Computed values

Cd4Hg4Te7Se (P3m1), +0.8% biaxial strain in the (10-10) plane; DFT (PBEsol); total energy per atom referenced to zero strain: 0.649 meV per atom; mean in-plane stress σ<sub>∥</sub> (positive = tensile): 0.456 GPa
rhombohedral Cd<sub>2</sub>SnGeO<sub>6</sub> (R3, no. 146), +1% biaxial strain in the (0001) plane; HSE06@PBE; calculated energy band gap: 1.97 eV
zirconium chloronitride, sheet; revPBE; calculated minimum direct band gap: 1.870 eV
orthorhombic bismuth orthotantalate (Cmmm, no. 65); GW (G0W0 from PBE); calculated energy band gap: 2.80 eV [observed: BiTaO4 (P-1): band gap 3.06 eV (powder, UV-vis diffuse reflectance)]